Simulation summary

Task: estimate the LDA result for Mo.
Answer: DOS within ~0.2 eV of E_F 0.591 states/eV per atom, mean Fermi speed 8.263 10⁵ m/s, Voigt–Reuss–Hill shear modulus 131.7 GPa, Hill Young's modulus E_H 345.0 GPa, elastic tensor component C11 530.9 GPa and elastic tensor component C12 187.4 GPa
In the lab, it shows a shear modulus of 117 GPa (297 K), a Young's modulus of 332 GPa (nanoindentation), a C11 of 460 GPa (single crystal, 293 K, ultrasonic) and a C12 of 176 GPa (bcc).

Task: estimate the revPBE result for Rb3Y2P3 (rubidium yttrium phosphide) in R-3m.
Answer: DOS within ~0.2 eV of E_F 0.504 states/eV per atom

Q: What does LDA give for InBNAs in R3m (at 2 GPa)?
A: The DOS within ~0.2 eV of E_F is 0.174 states/eV per atom.

Task: estimate the GGA-PBEsol result for the Li-Cu compound LiCu3 in I4/mmm (ε_biax = -1.5% in the (110) plane).
Answer: DOS within ~0.2 eV of E_F 0.305 states/eV per atom and mean Fermi speed 8.865 10⁵ m/s

Task: estimate the GGA-PBEsol result for Ir2Si in P63/mmc.
Answer: DOS within ~0.2 eV of E_F 0.485 states/eV per atom

Task: estimate the r²SCAN result for Ga in Cmce (-2.4% strain applied along the [010] axis).
Answer: DOS within ~0.2 eV of E_F 0.212 states/eV per atom

Task: estimate the WC result for TiMoS3 (titanium molybdenum sulfide) in P2_1/m ((001) biaxial strain, ε_∥ = -2.25%, ε_⊥ = 0).
Answer: DOS within ~0.2 eV of E_F 0.339 states/eV per atom

Task: estimate the GGA-PBE result for Se in Pm-3m.
Answer: DOS within ~0.2 eV of E_F 0.481 states/eV per atom and mean Fermi speed 16.19 10⁵ m/s

Q: What does GGA-PBEsol give for D022 TaPd3?
A: The DOS within ~0.2 eV of E_F is 0.357 states/eV per atom, the mean Fermi speed is 5.324 10⁵ m/s, the direction-averaged Drude plasma frequency is 4.487 eV, the free-carrier plasma energy in the ab plane is 4.674 eV, the unscreened plasma frequency along c is 4.086 eV and the ρ × λ (directional average) is 14.76 10⁻¹⁶ Ω m².

Q: What does AM05 give for TaTiCN in R3m?
A: The DOS within ~0.2 eV of E_F is 0.327 states/eV per atom and the mean Fermi speed is 6.804 10⁵ m/s.

Task: estimate the PW91 result for NbRuB (niobium ruthenium boride) in P-62m (+1.5% strain applied along the [11-20] axis).
Answer: DOS within ~0.2 eV of E_F 0.661 states/eV per atom

Q: What does revPBE give for TiN (titanium nitride) (ε_biax = +3.6% in the (001) plane)?
A: The DOS within ~0.2 eV of E_F is 0.464 states/eV per atom and the mean Fermi speed is 6.552 10⁵ m/s.

Q: What does GGA-PBE give for ordered CdSe0.75S0.25 in Pm-3m (same cell size and shape as Sn4Se3S) (remark: doubtful)?
A: The DOS within ~0.2 eV of E_F is 0.180 states/eV per atom.

Q: What does LDA give for In in I4/mmm?
A: The DOS within ~0.2 eV of E_F is 0.457 states/eV per atom, the mean Fermi speed is 14.63 10⁵ m/s, the elastic tensor component C11 is 52.57 GPa, the elastic tensor component C12 is 45.07 GPa, the elastic tensor component C13 is 46.67 GPa and the elastic tensor component C33 is 55.20 GPa.
In the lab, In (I4/mmm) shows a C11 of 44.5 GPa (single crystal, 293 K), a C12 of 39.44 GPa (tetragonal), a C13 of 40.51 GPa (tetragonal) and a C33 of 44.4 GPa (single crystal, 293 K).

Task: estimate the GGA-PBE result for the Ru-Co-Pt-Ni compound RuCoPtNi in Pmmm.
Answer: DOS within ~0.2 eV of E_F 1.475 states/eV per atom, mean Fermi speed 2.657 10⁵ m/s, electron spin polarization in an energy window around E_F -4.43 % and largest local spin magnetic moment μ_spin 1.709 Bohr magnetons

Q: What does LAK give for rock-salt YTe in Fm-3m?
A: The DOS within ~0.2 eV of E_F is 0.587 states/eV per atom and the mean Fermi speed is 7.912 10⁵ m/s.

Q: What does GGA-PBEsol give for InSbSe4 in Cmmm?
A: The DOS within ~0.2 eV of E_F is 0.544 states/eV per atom.

Q: What does r²SCAN give for Co2NiSi6 (cobalt nickel silicide) in P-3m1?
A: The DOS within ~0.2 eV of E_F is 0.206 states/eV per atom.

Task: estimate the GGA-PBEsol result for VNbC2 in R-3m.
Answer: DOS within ~0.2 eV of E_F 0.425 states/eV per atom and mean Fermi speed 4.925 10⁵ m/s

Task: estimate the LAK result for GaSb in I-4m2 (at 0.5 GPa).
Answer: DOS within ~0.2 eV of E_F 0.343 states/eV per atom and mean Fermi speed 13.17 10⁵ m/s

Q: What does GGA-PBE give for ordered Ta0.4Nb0.6C in R-3m (ε_biax = +1% in the (0001) plane)?
A: The DOS within ~0.2 eV of E_F is 0.381 states/eV per atom, the E_strain is 3.871 meV per atom and the mean biaxial stress (tension positive) is 5.749 GPa.

Task: estimate the GGA-PBE result for Hf2TiNbN4 (hafnium titanium niobium nitride) in R3m (ε_biax = -1% in the (0001) plane).
Answer: DOS within ~0.2 eV of E_F 0.350 states/eV per atom

Task: estimate the GGA-PBE result for YRu2Si2 (yttrium ruthenium silicide) in I4/mmm.
Answer: DOS within ~0.2 eV of E_F 0.502 states/eV per atom

Task: estimate the LAK result for the W-Pt-Ag compound W6PtAg in Pm-3.
Answer: DOS within ~0.2 eV of E_F 0.795 states/eV per atom